First-principles data

formula  space group  theory  result  experiment
rock-salt CaSe  Fm-3m  B3LYP  highest phonon at Γ with LO-TO splitting 257 cm⁻¹; LO phonon at Γ 257 cm⁻¹  zone-centre LO phonon = 220 cm⁻¹
chalcopyrite ZnGeP2  I-42d  LDA, under hydrostatic pressure  bulk modulus 89 GPa  bulk modulus = 79 GPa (energy-dispersive x-ray diffraction in a diamond anvil cell)
CoSb2O6  P42/mnm  r²SCAN+D4  spin moment of Co 2.56 μB  ordered moment = 3.3 μB (for Co, give or take 0.2, extrapolated to 0 K, by neutron diffraction)
Mg48Si34O85(OH)62  Pm  r²SCAN0  lattice constant a 7.248 Å; lattice constant b 9.187 Å; lattice constant c 43.170 Å; cell angle β 91.34 degrees  -